Crystal & Space group & Case & Theory & Remark & V/N [Å^3/atom] & experimental value \\
\hline
hexagonal Mg2Ni & #180 & under biaxial strain of +1.2% in the (11-20) plane & PET-OMat-S (machine-learned potential) & - & 17.2 & unstrained Mg2Ni (P6222): volume 17.25 Å³/atom (diffraction) \\
HfZrTi2Si4 & Pmmm & - & PET-OMAD-S (machine-learned potential) & - & 15.7 & - \\
Fe-Co-Pd compound FeCo2Pd & #25 & - & EAM (force field) & - & 12.2 & - \\
lanthanum titanium iron silicide LaTiFe4Si4 & #12 & +3% [010] uniaxial strain & PET-OMat-S (machine-learned potential) & - & 14.7 & - \\
Cu-Ag-Sn compound Cu2AgSn & #225 & under biaxial strain of +1.5% in the (001) plane & DFT (PBEsol) & - & 15.3 & - \\
magnesium oxide MgO & - & under biaxial strain of +1.5% in the (111) plane & DFT (PBE) & - & 10.1 & unstrained MgO (Fm-3m): volume 9.34 Å³/atom (296 K, diffraction) \\
ZrSn2S6 & P-3m1 & - & rev-vdW-DF2 & - & 22.9 & - \\
cesium lead tin bromide Cs2PbSnBr6 & #83 & 4 GPa & DFT (LDA) & - & 32.3 & - \\
Fe-Ni compound Fe7Ni & #187 & -2% [0001] uniaxial strain & PET-OMat-S (machine-learned potential) & - & 10.2 & - \\
sarcopside-type Ni3P2O8 & - & - & DFT (PBEsol) & - & 10.4 & volume 10.65 Å³/atom (diffraction) \\
barium calcium fluoride BaCa2F6 & #164 & - & PET-MAD-S 1.6+D3(BJ) (machine-learned potential) & - & 15.4 & - \\
NaH6TeO6F & #146 & -2.4% [0001] uniaxial strain & DFT (PBE) & - & 9.7 & - \\
RbAlPBr & #9 & under biaxial strain of +1% in the (100) plane & vdW-DF-C09 & - & 30.0 & - \\
beta′-MoO3 & - & under biaxial strain of +1% in the (001) plane & DFT (r2SCAN) & doubtful: the cell may not be fully relaxed & 13.8 & unstrained MoO3 (P21/c): volume 13.18 Å³/atom (diffraction) \\
ZnGeO2 & #129 & - & vdW-DF-cx & - & 12.9 & - \\
indium gallium aluminum nitride InGa2Al3N6 & #8 & - & PET-OMat-S (machine-learned potential) & - & 11.8 & - \\